Calculated properties

When Cs3RbOBr2 (Immm) is calculated with r²SCAN+rVV10, the volume is 39.6 Å³/atom. When elpasolite Cs2NaScF6 (Fm-3m) is calculated with r²SCAN0, the volume is 17.0 Å³/atom. When KFePdF6 (P312) is calculated with r²SCAN+U, the volume is 16.4 Å³/atom. In the lab, BeO (P63mc) shows a volume of 6.90 Å³/atom (diffraction). When beryllium monoxide (BeO) (Cmc21) is calculated with r²SCAN, the volume is 6.9 Å³/atom. Experiment gives NiCl2 (R-3m) a volume of 20.31 Å³/atom (diffraction). When nickelous chloride (NiCl2) (I212121) is calculated with GGA-PBE, the volume is 27.9 Å³/atom. We ran r²SCAN+D3 on Y3AlC3 (Pmma) and found that its volume is 17.7 Å³/atom. When KCaSb (P4/nmm) is calculated with GGA-PBE, the volume is 39.6 Å³/atom. We ran GGA-PBE on Fe4Co3O2 (I4/mmm) and found that its volume is 10.8 Å³/atom. When Zr3V2GaAl3 (P63/mcm) (no spin) is calculated with r²SCAN, the volume is 17.5 Å³/atom. Experimentally, RbAuF4 (I4/mcm) has a volume of 18.86 Å³/atom (diffraction). When rubidium tetrafluoroaurate(III) (RbAuF4) (P42/m) is calculated with PBE0, the volume is 29.6 Å³/atom. We ran r²SCAN+rVV10 on NbKr2Br5 (P-1) (non-spin-polarized) and found that its volume is 33.8 Å³/atom. When potassium tetrafluoropalladate(II) (K2PdF4) (C2/m) is calculated with r²SCAN+rVV10, the volume is 16.6 Å³/atom. When NaErO2 (C2/c) is measured, the volume is 13.45 Å³/atom (diffraction). When NaErO2 (C2/c) is calculated with GGA-PBE, the volume is 13.6 Å³/atom. When Rb2UHfSe6 (Fm-3m) is calculated with r²SCAN+rVV10, the volume is 30.1 Å³/atom. When NaNbB3H (Cmcm) is calculated with r²SCAN, the volume is 11.3 Å³/atom. When K2ThCl6 (P-3) is calculated with r²SCAN+rVV10, the volume is 29.1 Å³/atom.